Simulation summary

Task: estimate the DFT (PBEsol) result for CrPPd [P6̄2m, hexagonal].
Answer: magnetic moment per atom 1.00 Bohr magnetons per atom

Q: What does HSE06+D3(BJ) give for substitutional lanthanum on the hafnium site (site 1 of 2) in HfS₄Sn [P3m1, trigonal] (substituted fraction x = 1/6) (remark: doubtful)?
A: The computed largest energy gap near the Fermi level is 0.645 eV and the total magnetic moment per cell is 1 μ_B.

Q: What does DFT (PBEsol) give for a (101̄0) slab of Al₃CrGe₂La₃ [P6̄2m, hexagonal] (18.6 Å slab)?
A: The specific surface energy is 1.21 J m⁻².

Task: estimate the DFT (PBEsol) result for Heusler GaNi₂V.
Answer: atomic volume 11.7 Å3/atom
Measurements on it find a volume of 12.23 Å³/atom (diffraction).